Calculated properties

Calculations on a neutral O vacancy defect (site 5 of 6) in La<sub>3</sub>YO<sub>6</sub> [P3m1] (cell size N<sub>atoms</sub> = 30) with HSE06@PBE yield a calculated widest gap near the Fermi level of 3.760 eV and a calculated gap between filled and empty levels of 1.665 eV. Calculations on ordered CuIn<sub>0.5</sub>Al<sub>0.5</sub>O<sub>2</sub>(11-20) surface [P-3m1] (film 7.7 angstroms in thickness) with HSE06 yield an electron affinity of 3.75 eV. With r²SCAN+rVV10, we obtain for the neutral Sn self-interstitial in SnGe<sub>2</sub>Sb<sub>6</sub>S<sub>3</sub>Te<sub>9</sub> [Cm] (pure-element reservoirs, 42-atom supercell) (remark: doubtful) a formation energy of 1.70 eV. Calculations on neutral antisite Si on the Al sublattice in LiAlSi [P4/nmm] (cell size N<sub>atoms</sub> = 24) with r²SCAN yield a density of states within about 0.4 eV of the Fermi level of 0.137 states/eV per atom. Calculations on an isolated sheet of TaSnSe<sub>4</sub> [P2/m] (1L) with PBE+D3(BJ) yield a mean distance to the nearest neighbour of 2.625 Å, a height between the outermost atoms of 3.150 Å, a lattice constant a of 3.628 Å and a lattice constant b of 6.760 Å. Calculations on SnSi<sub>11</sub> [Pmm2] with r²SCAN yield a lattice constant a of 3.906 Å, a lattice constant b of 11.75 Å, a lattice constant c of 5.528 Å, a density of 2.800 g/cm³, a mean distance to the nearest neighbour of 2.371 Å and a mean distance from Sn to its 4 nearest neighbours of 2.547 Å. Calculations on a neutral Si vacancy defect (site 1 of 2) in ordered Ge<sub>0.5</sub>Si<sub>2.5</sub>N<sub>4</sub> [I-4] (cell size N<sub>atoms</sub> = 28) with PBEsol yield a net spin moment of the cell of 4 μB and a largest spin moment on one atom of 0.677 μB. With optB88-vdW, we obtain for MoGeSi(001) surface [Cmcm] (film 11.6 angstroms in thickness) a work function of 4.25 eV. Calculations on CdZn<sub>5</sub>S<sub>5</sub>O [P3m1] with AM05 (remark: doubtful: it includes the strain energy of another functional's geometry) yield an energy of mixing from CdZn5O6 and CdZn5S6 in the P3m1 structure of 65.06 meV/atom. Calculations on a neutral In-on-Sb antisite (next to 3 Ga and 1 In) in GaInAsSb [P3m1] (36-atom cell, from the pure elements) with PBE yield a formation energy of 1.32 eV. With rev-vdW-DF2, we obtain for an isolated sheet of InSbSeTe<sub>2</sub> [R3m] (3L) a mean distance to the nearest neighbour of 2.949 Å, a height between the outermost atoms of 26.52 Å and a mean spacing of the layers of 9.838 Å. With revPBE+D3(BJ), we obtain for an isolated sheet of MgSbSe<sub>3</sub> an ionization potential of 6.28 eV. Calculations on an isolated sheet of ordered Hf<sub>0.5</sub>Zr<sub>0.25</sub>Ti<sub>0.25</sub>S<sub>2</sub> [P2/m] (3L) with r²SCAN+rVV10 yield an electron affinity of 5.66 eV. Calculations on an isolated sheet of skippenite (Bi<sub>2</sub>Se<sub>2</sub>Te) (2L) with PBE+D3(BJ) yield an ionization potential of 5.48 eV. With CHGNet 0.3.0 (machine-learned potential), we obtain for lacunar spinel V<sub>4</sub>GaS<sub>8</sub> [F-43m] a volume of 17.6 Å³ per atom. Experimentally, it has a volume of 17.34 Å³/atom (diffraction). Calculations on the (11-20) surface of PbSnSTe [R3m] (8.6 Å film) with PBE (remark: doubtful: it includes the strain energy of another functional's geometry) yield a surface energy of 0.16 J/m². With PBE, we obtain for ordered NaTa<sub>0.5</sub>Nb<sub>0.5</sub>O<sub>3</sub>(11-20) surface [R-3] (film 11.1 angstroms in thickness) a mean distance to the nearest neighbour of 1.972 Å, a distance between the film's outermost nuclei of 10.46 Å and a shortest distance between two atoms of 1.780 Å. With PBEsol, we obtain for Ge<sub>3</sub>N<sub>4</sub> [I-43d] a lattice constant a of 6.808 Å. With PBE, we obtain for CuAu-type NaBi a lattice constant a of 3.443 Å and a lattice constant c of 4.912 Å. In the lab, it shows a = 4.9 Å (L1_0, face-centred tetragonal cell). With SevenNet-0 (machine-learned potential), we obtain for a neutral Sc vacancy defect in Lu<sub>3</sub>ScS<sub>4</sub> [Pm-3m] (pure-element reservoirs, 32-atom supercell) a formation energy of 0.63 eV. Calculations on neutral antisite Si on the Au sublattice in SrAuSi<sub>3</sub> [I4mm] (pure-element reservoirs, 25-atom supercell) with RPBE (remark: doubtful: it includes the strain energy of another functional's geometry) yield a formation energy of 1.21 eV. With PBE, we obtain for CuAl<sub>6</sub>(100) surface [C2/m] (film 5.6 angstroms in thickness) a work function of 4.26 eV. Calculations on Cs<sub>2</sub>CoNiCl<sub>6</sub> [P-3m1] with r²SCAN yield a calculated band gap of 1.68 eV. Calculations on a neutral Mo vacancy in Ti2NbMoN4 [P-3m1] (32-atom cell, from the pure elements) with AM05 (remark: doubtful: it includes the strain energy of another functional's geometry) yield a formation energy of 3.22 eV.